Compound & Symmetry & System & Method & Remark & Result & measured \\
\hline
AlInGa2S4Se2 & P1 & - & hybrid DFT (HSE06) & - & frequency of the highest optical mode at Γ in the computed cell 432.5 cm^-1; formation energy referenced to the Cm phases of InGaS2Se and AlGaS2Se -2.297 meV/atom & - \\
BaAg2SiS2Te2 & C2 & +2.4% biaxial strain in the (001) plane, other dimensions held & TPSSh & - & calculated energy gap 1.70 eV & - \\
Cs2SeF2Cl4 & I4/mmm & - & WC & - & hole conductivity effective mass (directional harmonic mean) 1.887 m_e & - \\
RbNa4CuO2Se & P4/mmm & - & DFT (LDA) & - & atomic volume 20.6 Å³ per atom & - \\
Ta4GaC2P & P-6m2 & - & HSEsol & - & N(E) within ~0.2 eV of E_F 0.269 states/eV per atom & - \\
TaZrSi & Fmmm & - & PET-OMAD-S (machine-learned potential) & - & bulk elastic modulus 153 GPa & - \\
V3CrB2 & Fmm2 & - & hybrid DFT (HSE06) & - & atomic volume 9.9 Å³ per atom & - \\
K2NiF4-type dicalcium silicate & - & +1.6% uniaxial strain along [110] & rigid-ion Morse (force field) & - & strain energy per atom 2.128 meV/atom; axial stress under uniaxial loading (tensile positive) 3.761 GPa & - \\
TiZn & P4/nmm & on the lattice of TiAg & r2SCAN+D3(BJ)-ATM & doubtful & average electron speed at the Fermi level 2.820 10⁵ m/s & - \\
Ru2PtNi & Cmmm & +2.4% biaxial strain in the (100) plane, other dimensions held & vdW-DF3-opt2 & - & N(E) within ~0.2 eV of E_F 1.624 states/eV per atom; average electron speed at the Fermi level 3.294 10⁵ m/s; strain energy per atom 27.61 meV/atom; mean in-plane normal stress in the tension-positive convention 13.24 GPa & - \\
TiW3B4 & Pmm2 & - & DFT (r2SCAN) & - & ρ_calc 12.97 g/cm^3; mean nearest-neighbor separation 2.088 Å; lattice parameter a 3.081 Å; b 3.177 Å; cell length c 8.406 Å; ⟨d_NN⟩ (Ti site, 7-fold coordination) 2.339 Å & - \\
Zr3Ir6Fe2Co & C2/m & - & PET-OMat-S (machine-learned potential) & - & polycrystalline shear modulus in the Voigt-Reuss-Hill approximation 106.7 GPa; VRH-averaged elastic modulus E 274.8 GPa; frequency of the highest optical mode at Γ in the computed cell 238.6 cm^-1; formation energy referenced to the P4/mmm phases of ZrIr2Co and ZrIr2Fe 1.443 meV/atom; ν_H 0.287; longitudinal sound velocity v_l (polycrystalline) 4.921 km s⁻¹ & - \\
Fr2NbOF5 & I4mm & -1.5% uniaxial strain along [100] & PET-MAD-S 1.6 (machine-learned potential) & - & atomic volume 23.7 Å³ per atom & - \\
FrAgCu2Se2 & C2/m & -2% biaxial strain in the (010) plane & r2SCAN+D3(BJ) & without LO-TO splitting & highest phonon wavenumber at q = 0 (without LO–TO splitting) 331 cm^-1 & - \\
Cu2ZnSnSeTe3 & Cm & +2% biaxial strain in the (001) plane & HSEsol & - & strain energy per atom 4.537 meV/atom; mean in-plane normal stress in the tension-positive convention 1.344 GPa & - \\
NaRuF6 & R-3 & -1% biaxial strain in the (0001) plane & MS1 & - & net magnetic moment μ 0.38 μ_B/atom & - \\
MnVCo6Si4 & C2/m & - & DFT-PBEsol & - & bulk elastic modulus 228 GPa & - \\
BAl3N3Sb & P3m1 & - & rev-vdW-DF2 & - & N(E) within ~0.2 eV of E_F 0.173 states/eV per atom & - \\
α′-Ag3In & Pm-3m & +2.25% shear strain between [001] and [110] & HISS & - & frequency of the lowest Γ-point optical mode (negative values denote imaginary frequencies) 94.05 cm^-1 & - \\
TaVGa2 & Amm2 & -0.8% biaxial strain in the (001) plane & rev-vdW-DF2 & - & N(E) within ~0.2 eV of E_F 0.351 states/eV per atom; average electron speed at the Fermi level 3.560 10⁵ m/s & - \\
Ga7Sb5As2 & R3m & at 2 GPa & DFT (r2SCAN) & - & calculated energy gap 0.00 eV & - \\
zinc blende mercury selenide & - & - & DFT-PBEsol & - & atomic volume 29.0 Å³ per atom & volume = 28.07 Å³/atom (diffraction) \\
TiWGe2Si2 & C2 & - & MS-B86bl & - & N(E) within ~0.2 eV of E_F 0.396 states/eV per atom & - \\
Sc2SnTe & C2/m & - & rev-vdW-DF2 & - & N(E) within ~0.4 eV of E_F 0.328 states/eV per atom & - \\